Computed values

formula  space group  system  theory  result  experiment
NbMoS₃Se  -  atomically thin sheet, +1.5% uniaxial strain along the shortest lattice vector, other dimensions fixed  MACE-MPA-0 (machine-learned potential)  strain energy per atom 2.136 meV atom⁻¹; uniaxial stress as force per unit width (positive for tension) 1.450 N/m  -
cubic SrTiO3  Pm-3m  -  r2SCAN  Poisson's ratio from the Hill-averaged bulk and shear moduli 0.235; polycrystalline longitudinal elastic wave velocity vl 8.358 km s⁻¹; transverse acoustic velocity vT in polycrystalline form 4.916 km s⁻¹; θD^el 708.6 K  Poisson's ratio = 0.23, longitudinal speed of sound = 8.03 km/s (perovskite structure, polycrystal), transverse speed of sound = 4.778 km/s (perovskite, 298 K, Hill average of single-crystal elastic constants, ultrasonic pulse), Debye temperature = 515 K (from heat capacity below 9 K, on a single crystal)